With MACE-MPA-0 (machine-learned potential), we obtain for Cs4MgAs2Cl12 in No. 166 ((10-10) plane strained biaxially by +0.5%) a volume of 32.2 Å³ per atom.
With PBEsol, we obtain for InLiO in Pmmm (at 15 GPa) a volume of 11.5 Å³ per atom.
Calculations on PbAl2ZrO6 (lead aluminum zirconium oxide) in No. 123 (pressurized to 16 GPa) with PBE yield a volume of 9.7 Å³ per atom.
With PET-OMAD-S+D3(BJ) (machine-learned potential), we obtain for Mg3Zn5O8 (magnesium zinc oxide) in No. 6 (uniaxially strained by -1% along [001]) a volume of 11.6 Å³ per atom.
With SevenNet-0 (machine-learned potential), we obtain for LiCd5O3F5 in No. 160 a volume of 15.7 Å³ per atom.
Calculations on AgCl in P63mc with PBE+D3 (remark: doubtful: it relaxed to a cell whose proportions differ from the given one's by over 8%) yield a volume of 25.7 Å³ per atom. Experimentally, AgCl (Fm-3m) has a volume of 21.33 Å³/atom (diffraction).
Calculations on InNbC2 (indium niobium carbide) in No. 186 with r2SCAN yield a volume of 15.4 Å³ per atom.
Calculations on RuRh intermetallic in No. 10 ((010) plane strained biaxially by +0.75%) with PBE yield a volume of 14.1 Å³ per atom.
With PET-MAD-S 1.6 (machine-learned potential), we obtain for W3MoO12 (tungsten molybdenum oxide) in No. 25 ((001) plane strained biaxially by +2.25%) a volume of 14.3 Å³ per atom.
Calculations on Sn2GeSeTe2 in No. 164 ((0001) plane strained biaxially by +0.8%) with BLYP yield a volume of 32.3 Å³ per atom.
With PBEsol, we obtain for Ga3Al2AsSb4 in No. 8 a volume of 27.6 Å³ per atom.
Calculations on Ti2GeO6 in No. 21 with r2SCAN yield a volume of 18.8 Å³ per atom.
With PBE, we obtain for cubic perovskite BaMoO3 in No. 221 a volume of 13.5 Å³ per atom.
With PBE, we obtain for PbMgSSe in No. 160 (pressurized to 4 GPa) a volume of 25.8 Å³ per atom.
With PBE, we obtain for ScInN2 (scandium indium nitride) in No. 166 ((0001) plane strained biaxially by -1%) a volume of 12.2 Å³ per atom.
With vdW-DF-cx, we obtain for SnGeO3 in No. 12 a volume of 13.5 Å³ per atom.